Compound, Symmetry, Case, observed, Method, Volume per atom [Å³/atom]
weberite-type Y3TaO7, C2221, -2% uniaxial strain parallel to [010], unstrained Y3TaO7 (C2221): volume 13.17 Å³/atom (diffraction), CHGNet 0.3.0 (machine-learned potential), 13.6
Li4WO4, I4/m, -1.5% uniaxial strain parallel to [100], -, DFT (PBEsol), 10.3
CaAu2Si2, I4/mmm, -, volume 18.70 Å³/atom (diffraction), DFT (PBEsol), 18.5
NbWS4, P-6m2, -, -, GFN1-xTB (tight binding), 16.8
Li5ZrNAs2, P4/mmm, -, -, MACE-MPA-0 (machine-learned potential), 15.2
BaHg2As2, I4/mmm, +1.2% uniaxial strain parallel to [110], -, PET-OMAD-S (machine-learned potential), 25.7
ZnO, -, -1.5% uniaxial strain parallel to [11-20], "unstrained ZnO (P63mc): volume 11.90 Å³/atom (293 K, diffraction)", PBE+D3, 12.2
Ba2HfZrO6, Fm-3m, -, -, DFT-LDA, 14.2
Li2MnCl4, Fmmm, -, -, MACE-MPA-0 (machine-learned potential), 20.1
YAu2, P6/mmm, P = 3 GPa, -, MACE-MPA-0 (machine-learned potential), 21.5
Ti2V4TaNbSi8, Amm2, -1.6% uniaxial strain parallel to [100], -, DFT (PBEsol), 14.0
In3GaN4, P3m1, (10-10)-plane biaxial strain: +2.4%, -, DFT (PBE), 15.5
Sc7InN8, P2/m, P = 3 GPa, -, DFT (PBE), 11.5
4H-ZnS, -, -, "volume 19.81 Å³/atom (4-layer polytype, diffraction)", Stillinger-Weber (force field), 19.7
niggliite (PtSn), -, -0.5% uniaxial strain parallel to [0001], unstrained PtSn (P63/mmc): volume 19.91 Å³/atom (diffraction), PET-MAD-S 1.6 (machine-learned potential), 20.2
NbP, I41md, (001)-plane biaxial strain: +2%, -, MACE-MPA-0 (machine-learned potential), 15.9
tetragonal Sr2MgWO6, -, (001)-plane biaxial strain: -3%, -, r2SCAN meta-GGA, 11.9
Sr3V2O8, R-3m, -1.2% uniaxial strain parallel to [0001], unstrained Sr3V2O8 (R-3m): volume 14.10 Å³/atom (diffraction), vdW-DF, 15.0
AuBr, F-43m, -, AuBr (I41/amd): volume 27.85 Å³/atom (diffraction), DFT (PBEsol), 28.8
FeCo3, P4/mmm, -, -, PET-OMat-S (machine-learned potential), 11.1
CrCoNi2B4, Pm, -1.5% biaxial strain in the (001) plane, -, MACE-MPA-0 (machine-learned potential), 7.9
KNa7B4O10, P1, -, -, MACE-MPA-0 (machine-learned potential), 12.4
Mo6IrPt, Pm-3, -, -, DFT (PBEsol), 15.2
AlBN2, P3m1, P = 5 GPa, -, DFT (PBE), 8.2